Simulation summary

MACE-MPA-0 (machine-learned potential) run on NbN (Fm-3m) finished: relative energy vs. the wurtzite polymorph = -156.2 meV per atom
GGA-PBE run on CuO2 (Fd-3m) finished: net spin moment = 0.33 μB/atom
HSE06@PBE run on InGaO3 (R-3), at 8 GPa finished: computed E_g = 3.64 eV [expt.: InGaO3 (β-Ga2O3 type, C2/m) at ambient pressure: band gap = 3.3 eV (approximate)]
GGA-PBEsol run on TaNbN2 (P-6m2), P-6m2 order with 25% unlike pairs finished: mass per unit volume = 12.02 g/cm^3, average nearest-neighbor distance = 2.189 Å, lattice parameter along the a axis = 2.951 Å, unit-cell edge length c = 22.12 Å
r²SCAN+SOC run on Na2Se (P63/mmc), at 0.5 GPa finished: V/N = 22.2 Å³ per atom [expt.: Na2Se (Fm-3m) at ambient pressure: volume = 26.31 Å³/atom (diffraction)]
SevenNet-l3i5 (machine-learned potential) run on cubic Hf3N4Nb (Pm-3m, No. 221) finished: enthalpy of formation = -1.59 eV atom⁻¹
GGA-PBE run on SnSiC2 (P-4m2) finished: lowest Γ-point phonon frequency excluding acoustic modes (imaginary reported as negative) = 230.8 cm-1, average high-frequency dielectric constant = 8.553
WC run on rhombohedral AsIZn2 (R3m, No. 160), biaxial ε_∥ = +1%, (0001) plane finished: V/N = 27.1 Å³ per atom